Computed values

crystal  symmetry  case  theory  remark  calculated bandgap [eV]  observed
Cd2MgSe3  Imm2, No. 44  -  DD-r2SCANH  -  2.7  -
Sc2S3  P-3m1, No. 164  -  HSE06+D3(BJ)  -  2.5  Sc2S3 (Fddd): optical gap 2.53 eV (at an unstated temperature, by diffuse reflectance, on a powder)
Sr6Bi3IBr2  C2/m  +1.5% biaxial strain in the (001) plane  HSE06  -  1.3  -
zincblende ScN  -  -  HSE06  -  3.6  ScN (Fm-3m): band gap 0.9 eV
ZnNbF6  P312, No. 149  +2.4% biaxial strain parallel to (0001)  LDA  -  0.0  -
Pb2CdSn2S5  R-3m, No. 166  -  HISS  -  0.7  -
Nb4CN3  Pm  -  r2SCAN+SOC  -  0.0  -
Sn2Ge3SeTe4  Imm2, No. 44  -  HISS  -  0.3  -
Ba4Tl3InAs4  Cm  -  HSE06  -  1.2  -
Ge3Al5  Cmmm, No. 65  -  HISS+SOC  doubtful: it relaxed to a cell whose proportions differ from the given one's by over 8%  0.0  -
KLa2NbO6  C2/m, No. 12  -  PBE0  -  6.0  -
ZrBr4  P2/c  -  TASK  -  3.8  -
InAl3N4  P3m1, No. 156  -  evGW0@PBEsol  -  2.8  -
RbMgAuS2  Cmme  -  HISS+SOC  -  3.2  -
GaB4As3PSb  P1  -1.6% uniaxial strain along [100]  B1WC  -  1.6  -
HfNiCuIn  F-43m, No. 216  -2% biaxial strain parallel to (001)  HSE06  -  0.0  -